Calculated properties

CeVB4 (Cmmm), temperature: 1200
functional: PET-OMat, by classical dynamics at 300 K
linear thermal expansion coefficient at room temperature from molecular dynamics with a universal interatomic potential: 8.4 ppm/K

Tl2O3 (Fdd2), no spin
functional: r2SCAN
ΔE_f: -0.7 eV per atom
experiment: Tl2O3 (Ia-3): formation enthalpy -390 kJ/mol (298 K, Kubaschewski thermochemical tables)